DFT results

Formula, Symmetry, Case, expt., Functional, Remark, E_vac − E_CBM [eV]
SnPtS4, Imma, "(110) surface, 10.2 Å film", -, GGA-PBE, -, 5.16
BN, P-6m2, "sheet, 4 layers", "BN (cubic, F-43m): electron affinity = -0.3 eV", SCAN, doubtful, 1.28
trigonal BaHfS3 (barium hafnium sulfide), "P3m1, trigonal", "(11-20)-oriented surface, 4.4 Å film", -, PBE0@PBE, -, 1.81
rhombohedral Ga3In2As4Sb, "R3m, rhombohedral", "(11-20)-oriented surface, 4.2 Å film", -, GGA-PBEsol, -, 3.74
tetragonal InKS2, "I-42d, tetragonal", "(110)-oriented surface, 5.1 Å film", -, HSE06@PBE, -, 2.06
TiGe2O6, C2, "(001) surface, 5.8 Å film", -, RPBE, -, 4.65
4H-zinc(II) selenide, -, "(10-10)-oriented surface, 6.9 Å film", ZnSe (F-43m): electron affinity = 4.09 eV (300 K), HSE06@PBE, -, 3.72
rhombohedral ZnMgO2, "R3m, rhombohedral", "(11-20)-oriented surface, 9.8 Å film", -, HSE06@PBE, -, 3.47
GaAlNP, P3m1, "(11-20) surface, 7.0 Å film", -, HSE, -, 3.82
trigonal Pb2K2Si2O7, "P-3, trigonal", "(10-10)-oriented surface, 14.9 Å film", -, GGA-PBE, -, 1.60
zircon-type thorium orthosilicate, -, "(110)-oriented surface, 12.6 Å film", -, r²SCAN, -, 2.50
rock-salt cesium bromide, "Fm-3m, cubic", "(001)-oriented surface, 14.4 Å film", -, LDA, -, 1.25
In2SeS, P-3m1, "sheet, 1 layer", -, PBE+D3, doubtful, 4.56
wurtzite indium(III) arsenide, "P6_3mc, hexagonal", "(11-20)-oriented surface, 8.5 Å film", InAs (F-43m): electron affinity = 4.9 eV, GGA-PBE, -, 3.70
zinc-blende SiGe, F-43m, "(110) surface, 9.8 Å film, hydrogen-capped", -, HSE06@PBE, -, 3.16
WS2, -, "neutral W vacancy in a sheet, 36-atom cell", -, GGA-PBEsol, -, 5.37
trigonal HgCd2S2Se, "P3m1, trigonal", "(11-20)-oriented surface, 4.3 Å film", -, GGA-PBE, -, 4.09
CaCdF4, Pmmn, "(100) surface, 5.8 Å film", -, PBE0@PBE, -, 2.41
monoclinic GaIn4P4As, "Cm, monoclinic", "(010)-oriented surface, 8.2 Å film", -, SCAN, -, 3.93
SnSiGe2, R3m, "(11-20) surface, 8.2 Å film, hydrogen-capped", -, PBE+D3(BJ), -, 3.49
rhombohedral AgInTe2 (silver indium telluride), "R3m, rhombohedral", "(11-20)-oriented surface, 8.8 Å film", -, GGA-PBEsol, -, 4.41
rhombohedral AlGaO3, "R3c, rhombohedral", "(11-20)-oriented surface, 7.3 Å film", -, GGA-PBEsol, -, 4.80
monoclinic AlPO4 (aluminium phosphate), "P2_1, monoclinic", "(001)-oriented surface, 13.4 Å film", -, GGA-PBEsol, -, 3.17
R8 Si, R-3, "(10-10) surface, 6.1 Å film, hydrogen-capped", -, GGA-PBE, -, 3.58
monoclinic GeSnO4, "P2_1/c, monoclinic", "(001)-oriented surface, 7.7 Å film", -, PBE+D3, -, 6.02
BiSbSe3, R3m, "sheet, 2 layers", -, RPBE+D3, doubtful, 4.88
rhombohedral BiSnSbTe4, "R3m, rhombohedral", "freestanding sheet, 1 layer", -, LDA, -, 4.45
fluorite cadmium(II) fluoride, "Fm-3m, cubic", "(110)-oriented surface, 5.8 Å film", "CdF2 (fluorite, Fm-3m): electron affinity = 4 eV (single crystal, photoemission yield)", GGA-PBE, -, 4.53
rhombohedral In2NAs, "R3m, rhombohedral", "(11-20)-oriented surface, 7.7 Å film", -, WC, -, 4.38
10H-lead(II) iodide, "P3m1, trigonal", "freestanding sheet, 3 layers", -, r2SCAN+D3(BJ), -, 3.77
SiSSe, -, sheet, -, GGA-PBE, doubtful, 5.04
tetragonal TiZrSr2O6, "I4/m, tetragonal", "(100)-oriented surface, 5.6 Å film", -, GGA-PBE, -, 1.68